First-principles data

NaCaP [P-62m, #189] / GW (G0W0@PBEsol) / theoretical VBM–CBM gap: 2.32 eV
RuNiGaSi [Pmmm] / WC / theoretical VBM–CBM gap: 0.00 eV
Sc2Se3 [Pnma, #62], under biaxial strain of +4.5% in the (001) plane / PBE0+SOC / theoretical VBM–CBM gap: 1.60 eV; vs experiment: unstrained Sc2Se3 (Fddd): band gap 2.13 eV
8H-SiC, under biaxial strain of -0.5% in the (0001) plane / HSE12s / theoretical VBM–CBM gap: 2.64 eV; vs experiment: unstrained SiC (8H, P63mc): band gap 2.86 eV (indirect, exciton gap)
α-MgCl2 / HSE06+D3 / theoretical VBM–CBM gap: 7.05 eV; vs experiment: band gap 9.2 eV
Ag2IrNiCu2Al2 [P-4m2] / r2SCAN / theoretical VBM–CBM gap: 0.00 eV
Pb2AlNbO6 [P4/mmm, #123] / optB88-vdW / theoretical VBM–CBM gap: 0.90 eV
rhombohedral KNbO3 [R3m, #160], under biaxial strain of -2% in the (0001) plane / HSE06 / theoretical VBM–CBM gap: 3.38 eV
MgHg3ZnTe5 [R3m, #160], -2.4% [11-20] uniaxial strain / HSE06 / theoretical VBM–CBM gap: 0.47 eV
Ce2N2S [P-3m1, #164], using the Ce2N2Se cell parameters / DD-RSH-CAM / theoretical VBM–CBM gap: 2.36 eV
Al5C3N [P63mc, #186], under biaxial strain of +2% in the (0001) plane / r²SCAN+rVV10 / theoretical VBM–CBM gap: 1.13 eV; vs experiment: unstrained Al5C3N (alloy, P63/mmc): band gap 2.2 eV
CsIrTe2 [R-3m, #166] / DD-r²SCANH / theoretical VBM–CBM gap: 1.59 eV
GaAl2BSb4 [Pm, #6] / evGW0@r²SCAN / theoretical VBM–CBM gap: 0.87 eV
Ga2AlP2As [I-4m2, #119], under 4 GPa / HSE06 / theoretical VBM–CBM gap: 2.05 eV
Y2ScInN4 [P4/mmm, #123], under biaxial strain of -1.5% in the (001) plane / HSE06 / theoretical VBM–CBM gap: 0.85 eV
TaO2F [Imma, #74] / HSE06 / theoretical VBM–CBM gap: 4.09 eV; vs experiment: TaO2F (Pm-3m): optical gap 4.1 eV (powder, diffuse reflectance)
NbVC [P21/m] / HSE06 / theoretical VBM–CBM gap: 0.00 eV
Zr2W2C3 [R-3m, #166] / PBEsol / theoretical VBM–CBM gap: 0.00 eV
GaAl2N3 [P3m1, #156] / DD-r²SCANH / theoretical VBM–CBM gap: 5.02 eV; vs experiment: GaAl2N3 (alloy, P63mc): band gap 4.87 eV (film, optical transmittance and reflectance)
SiO2 [C2221, #20], under 6 GPa / r2SCAN / theoretical VBM–CBM gap: 6.65 eV; vs experiment: SiO2 (phase not stated) at ambient pressure: band gap 8.95 eV
Ga5AlSb6 [P3m1, #156] / HSE06 / theoretical VBM–CBM gap: 0.85 eV
Ba4PtP [P2/m, #10], biaxially strained by +1% in the (010) plane, cell otherwise fixed / rMGGAC / theoretical VBM–CBM gap: 0.00 eV
ZrMoSiGe [Pmm2, #25], using the TiMoSiGe cell parameters / HSE06 / theoretical VBM–CBM gap: 0.00 eV
CaAgSeCl [R-3m], +3% biaxial strain in the (0001) plane / HSE06+D3 / theoretical VBM–CBM gap: 2.60 eV
Co3PtSi4 [R3, #146], using the Co3NiSi4 cell parameters / HSEsol / theoretical VBM–CBM gap: 0.00 eV
Sr2TiSnO6 [C2/m] / r²SCAN+D3(BJ)-ATM / theoretical VBM–CBM gap: 3.61 eV
Sr2La2O2S3 [C2/m, #12] / HSE06 / theoretical VBM–CBM gap: 3.24 eV
In7P6Sb [R3m, #160], +3% shear deformation between [1-100] and [11-20] / PBE0+SOC / theoretical VBM–CBM gap: 0.38 eV
BaSr [P63/mmc] / HSE06 / theoretical VBM–CBM gap: 0.00 eV
r-BN [R3m, #160], under 3 GPa / HSE06 / theoretical VBM–CBM gap: 5.23 eV; vs experiment: BN (3-layer polytype, R3m) at ambient pressure: optical gap 5.95 eV (8 K, micro-photoluminescence)
Zn2Ge2P2SbAs [P1, #1] / LDA / theoretical VBM–CBM gap: 0.31 eV
Ba2CuO2F2 [I4/mmm], +1.8% shear strain between [110] and [001] / HSE06 / theoretical VBM–CBM gap: 0.00 eV